crystal & space group & case & experimental value & method & remark & result \\
\hline
C16H22Br6F2N2Pb & P-1, no. 2 & - & - & HSE06+D3 & - & calculated band gap 2.1 eV \\
MnFeGe2 & P4/mmm, no. 123 & -1.5% biaxial strain in the (100) plane & - & PBEsol & - & DOS within ~0.2 eV of EF 0.727 states/eV per atom; average vF 3.074 10⁵ m/s; spin polarization near the Fermi level -35.30 %; maximum spin magnetic moment on a single atom 0.717 μB; energy relative to the unstrained structure 5.930 meV/atom; average in-plane stress (σxx + σyy)/2 (tensile > 0) -5.345 GPa \\
Ti2ZnGa3 & Cmmm, no. 65 & - & - & HSE06 & without LO-TO splitting & highest-frequency Γ mode without LO–TO splitting 310 cm⁻¹ \\
silver cyanide & P6mm, no. 183 & - & - & LDA & - & effective mass of electrons 0.43 m_0 \\
sodium chloride & R3m, no. 160 & -3% biaxial strain in the (11-20) plane & - & PBEsol+D3 & - & directionally averaged hole effective mass (harmonic mean) 2.034 m_0 \\
HfFe5 & F-43m, no. 216 & - & - & PBEsol & - & longitudinal sound speed in the polycrystalline material 5.514 km s⁻¹; transverse sound velocity vt of the polycrystalline aggregate 2.975 km s⁻¹; elastic Debye temperature θD 426.4 K \\
Mn2PtPd & Pmmm & - & - & PBEsol & not the ground state & average volume per atom 14 Å3/atom \\
Cd2Hg2Zn4SeS7 & Pm, no. 6 & +4.5% shear strain between [010] and [001] & - & PBEsol & - & calculated band gap 0.6 eV \\
MgHg2Zn3Te6 & P3m1, no. 156 & -2.4% biaxial strain in the (10-10) plane & - & r²SCAN & - & effective mass of electrons 0.08 m_0 \\
U3RuRh2Sn3 & P-6, no. 174 & +1% biaxial strain in the (0001) plane & - & optB88-vdW & - & DOS within ~0.2 eV of EF 1.609 states/eV per atom; spin polarization near the Fermi level 84.58 %; maximum spin magnetic moment on a single atom 1.879 μB \\
RuInF6 & R-3m & - & - & MGGAC & not the ground state & magnetic moment per atom 0.4 μB/atom \\
K6ZnCdH10 & I-42m & +1% biaxial strain in the (001) plane & - & r²SCAN & - & directionally averaged hole effective mass (harmonic mean) 2.174 m_0; energy relative to the unstrained structure 0.186 meV/atom; average in-plane stress (σxx + σyy)/2 (tensile > 0) 0.284 GPa \\
Mn2Au4Cu3 & C2/m & - & - & LDA & - & magnetic moment per atom 0.9 μB/atom \\
Pb2HfNbO6 & Fm-3m, no. 225 & - & - & SevenNet-0 (machine-learned potential) & - & formation energy -2.2 eV/atom \\
dicalcium silicate & P21/m, no. 11 & - & - & HSE06 & - & O-site bond distance averaged over the first neighbor shell 1.633 angstrom \\
KNa2P & R3m, no. 160 & - & - & PBEsol & - & B0 16 GPa \\
Ba2SrMnO6 & Fm-3m, no. 225 & - & - & HSE06 & - & magnetic moment per atom 0.1 μB/atom \\
MnGa2SbO8 & Cmmm & - & - & HSE06 & - & magnetic moment per atom 0.2 μB/atom \\
Rb3BiAs6Se12 & P-3, no. 147 & - & - & r²SCAN & - & average volume per atom 32 Å3/atom \\
HfMo3N2 & P4mm, no. 99 & - & - & PET-OMat-S (machine-learned potential) & - & B0 260 GPa \\
Pd5ZnSb & P4/mmm, no. 123 & - & - & PET-OMAD-S (machine-learned potential) & - & formation energy -0.4 eV/atom \\
Be2Hf & P6/mmm, no. 191 & +1.5% uniaxial strain along [11-20] & - & PET-MAD-S 1.6 (machine-learned potential) & - & average volume per atom 13 Å3/atom \\
Li2CuAsS4 & I-42m, no. 121 & - & - & HSE06 & - & calculated band gap 2.1 eV \\
InAl3N2As2 & R3m, no. 160 & - & - & GAM & - & formation energy 0.3 eV/atom \\
Co2HfZr2S8 & C2/m & - & - & PBEsol & - & average distance from the Co site to its 5 nearest neighbors 2.266 angstrom \\
Mg3YTe4 & Cmmm, no. 65 & +3% biaxial strain in the (001) plane, other dimensions held & - & PBEsol & - & DOS within ~0.2 eV of EF 0.389 states/eV per atom; energy relative to the unstrained structure 15.45 meV/atom; average in-plane stress (σxx + σyy)/2 (tensile > 0) 3.007 GPa \\
Ga2In2Se3Te3 & P2/m, no. 10 & - & - & r²SCAN+D3(BJ) & - & average volume per atom 27 Å3/atom \\
GdVO4 & I41/amd & - & volume = 13.86 Å³/atom (293 K, diffraction) & PET-OMat-S (machine-learned potential) & - & average volume per atom 14 Å3/atom \\
K4ThO4 & C2/m, no. 12 & - & - & HSE06 & - & a-axis lattice constant 12.92 angstrom; unit-cell parameter b 3.751 angstrom; c-axis length 9.106 angstrom; density ρ 3.965 g/cm³; average nearest-neighbor distance ⟨dNN⟩ 2.461 angstrom; cell angle beta (conventional cell) 120.8 ° \\
Mn2SbBi & R-3m, no. 166 & on the lattice of Sc2SbBi & - & PBEsol+SOC & - & DOS within ~0.2 eV of EF 0.437 states/eV per atom; maximum spin magnetic moment on a single atom 4.005 μB; maximum absolute local orbital moment 0.064 μB \\
Ca3RuO6 & C2/m & - & - & r²SCAN & - & Ca-site bond distance averaged over the first neighbor shell 2.342 angstrom \\
SrGeF & R-3m, no. 166 & - & - & PBEsol+D3 & - & B0 62 GPa \\